{"formula": "YB6", "sg": "Pm-3m", "measured": "bulk modulus 165.9 GPa (cubic CaB6-type, 300 K, synchrotron X-ray diffraction in diamond anvil cell)", "xc": "GGA-PBE", "bulk modulus [GPa]": 173}
{"formula": "GdLuO3", "sg": "Pnma", "xc": "r2SCAN meta-GGA", "largest atomic moment [μB]": 6.86, "magnetisation [T]": 0.00, "lead of parallel spins over the best other order [meV per magnetic atom]": -1}